First-principles data

Task: estimate the r2SCAN+rVV10 result for C4H9PO4Te (No. 7).
Answer: formation energy -0.45 eV/atom

Task: estimate the r2SCAN+rVV10 result for Te2Se (No. 186) (+1.5% uniaxial strain along [0001]).
Answer: elastic strain energy 0.493 meV/atom and σ_uniaxial (tensile > 0) 0.372 GPa

Task: estimate the DFT-r2SCAN result for Ti3Pd4Si4 (Immm).
Answer: volume 15.0 Å³ per atom

Q: What does r2SCAN+D3(BJ) give for Hf2VS2Se4 (No. 8) (-1% biaxial strain in the (001) plane)?
A: The a-axis length is 18.50 Å, the length of lattice vector b is 3.573 Å, the lattice parameter c is 6.081 Å, the volumetric mass density is 6.509 g/cc, the ⟨d_NN⟩ is 2.525 Å and the minimum first-shell coordination distance d_min of Se is 2.530 Å.

Task: estimate the r2SCAN+D3(BJ) result for CS2 (No. 64) (at 0.5 GPa) (remark: doubtful).
Answer: electron band mass 0.94 mₑ

Task: estimate the PET-OMAD-S (machine-learned potential) result for Ag7Cu (No. 123).
Answer: volume 16.0 Å³ per atom

Task: estimate the DFT-HSE06 result for Zn3Hg2S4Te (No. 44).
Answer: volume 23.9 Å³ per atom

Q: What does HSEsol give for Mg2Ni10As3P (No. 5) (-1.5% biaxial strain in the (010) plane)?
A: The mean density of states in a window of roughly ±0.4 eV centred on E_F is 0.371 states/eV per atom, the elastic strain energy is 3.638 meV/atom and the mean biaxial stress (tension positive) is -3.023 GPa.

Q: What does DFT-r2SCAN give for inverse Heusler Ti2FeGa (No. 216) (+2.4% uniaxial strain along [111])?
A: The a-axis length is 6.053 Å, the volumetric mass density is 6.634 g/cc, the ⟨d_NN⟩ is 2.593 Å, the minimum first-shell coordination distance d_min of Fe is 2.579 Å, the d_max from Fe to its first coordination shell is 2.747 Å and the mean strain normal to the load axis is -0.843 %.

Task: estimate the PET-MAD-S 1.6 (machine-learned potential) result for CuZrN2 (No. 156) (remark: without LO-TO splitting).
Answer: highest-frequency Γ mode without LO–TO splitting 686 cm⁻¹

Q: What does LDA (VWN) give for YTiPt2 (No. 123) (on the lattice of YHfPt2)?
A: The mean density of states in a window of roughly ±0.2 eV centred on E_F is 0.861 states/eV per atom and the average v_F is 3.585 10⁵ m/s.

Q: What does DFT-PBEsol give for VPd3 (No. 69) (-1% biaxial strain in the (001) plane)?
A: The d_max from V to its first coordination shell is 2.717 Å and the out-of-plane strain normal to (001) is 1.217 %.

Q: What does DFT-r2SCAN give for MgZrPd2 (No. 194)?
A: The formation energy is -0.67 eV/atom.

When CuBiW2O8 (P1) is measured, the band gap is 1.8 eV (powder, UV-visible absorption).
Q: What does AM05 give for CuBiW2O8 (No. 1)?
A: The calculated band gap is 1.14 eV.

Task: estimate the r2SCAN+D3(BJ) result for ZrGeSeTe3 (No. 36).
Answer: hole effective mass (harmonic mean over directions) 0.508 mₑ

Task: estimate the rVV10 result for Hf4Se7Te (No. 156).
Answer: volume 26.4 Å³ per atom